DFT (PBEsol) run on ZrTi3Se8 (P-4m2) finished: volume per atom = 22.4 Å^3/atom
PET-OMat-S (machine-learned potential) run on Ag6InSi (P4/mmm, tetragonal) finished: volume per atom = 18.0 Å^3/atom
DFT (PBEsol) run on ordered Sn0.25Ge0.75S (Pm, monoclinic), -0.5% uniaxial strain along [100] finished: volume per atom = 20.6 Å^3/atom
DFT (PBE) run on A15 vanadium-gallium (Pm-3n, cubic) finished: volume per atom = 13.7 Å^3/atom
RPBE run on ordered HgSe0.25Te0.75 (P3m1, trigonal) finished: volume per atom = 37.7 Å^3/atom
DFT (PBE) run on Mn3AlC (Pm-3m, cubic), at 2.5 GPa finished: volume per atom = 10.9 Å^3/atom
DFT (PBEsol) run on NaLiTa2O6 (R32) finished: volume per atom = 11.3 Å^3/atom
PET-OMAD-S (machine-learned potential) run on Mg3S2Se (P3m1, trigonal) finished: volume per atom = 23.7 Å^3/atom
DFT (PBE) run on magnesium germanium nitride (P3m1, trigonal), -0.5% biaxial strain in the (0001) plane finished: volume per atom = 12.2 Å^3/atom
DFT (PBEsol) run on ordered PtSi0.25Ge0.75 (Pm, monoclinic), +3% biaxial strain in the (100) plane finished: volume per atom = 16.3 Å^3/atom
DFT (PBEsol) run on InAlO3 (Cm, monoclinic), +1.6% biaxial strain in the (010) plane finished: volume per atom = 11.4 Å^3/atom
PET-OMat-S (machine-learned potential) run on HfCoPdSi2 (Cmme) finished: volume per atom = 14.6 Å^3/atom
DFT (PBEsol) run on Cu2Mn2AsBi (P4mm, tetragonal) finished: volume per atom = 16.2 Å^3/atom
DFT-LDA run on CdHgSe2 (P-4m2) finished: volume per atom = 28.3 Å^3/atom
DFT (PBEsol) run on Hf8C3N3 (C2/m, monoclinic), -2% biaxial strain in the (001) plane finished: volume per atom = 13.1 Å^3/atom
DFT (PBE) run on V6PdSi (Pm-3, cubic) finished: volume per atom = 13.5 Å^3/atom
DFT-LDA run on TiHfSi2 (Pmmm) finished: volume per atom = 15.2 Å^3/atom
PBE+D3(BJ) run on trigonal Te (P3221) finished: volume per atom = 32.1 Å^3/atom [lab value: volume = 34.00 Å³/atom (diffraction)]
GFN1-xTB (tight binding) run on W2MoTaS8 (P3m1, trigonal) finished: volume per atom = 17.1 Å^3/atom
PBE+D3(BJ) run on GaAlO3 (R3c) finished: volume per atom = 9.2 Å^3/atom
SevenNet-0 (machine-learned potential) run on KLiTa2O6 (C2, monoclinic), +1% biaxial strain in the (010) plane finished: volume per atom = 14.4 Å^3/atom
PET-MAD-S 1.6+D3(BJ) (machine-learned potential) run on Cs2PbSnICl5 (Pmmm, orthorhombic) finished: volume per atom = 37.5 Å^3/atom
DFT (PBEsol) run on MoTiC2 (P-6m2, hexagonal) finished: volume per atom = 11.7 Å^3/atom
DFT (PBEsol) run on Mn3Sn (P63/mmc), no spin finished: volume per atom = 12.9 Å^3/atom